Calculated properties

- LiAgTe (P4/nmm, No. 129): PBEsol cell volume per atom 20.1 Å^3/atom
- CdSb-type ZnSb, pressurized to 6 GPa: PBEsol cell volume per atom 21.8 Å^3/atom; vs experiment: ZnSb (Pbca) at ambient pressure: volume = 24.41 Å³/atom (diffraction)
- SnCd2SeTe2 (P-3m1): LDA cell volume per atom 25.9 Å^3/atom
- TaWN2 (P-6m2, No. 187), -1.5% isotropic strain within the (10-10) plane: PBEsol cell volume per atom 10.2 Å^3/atom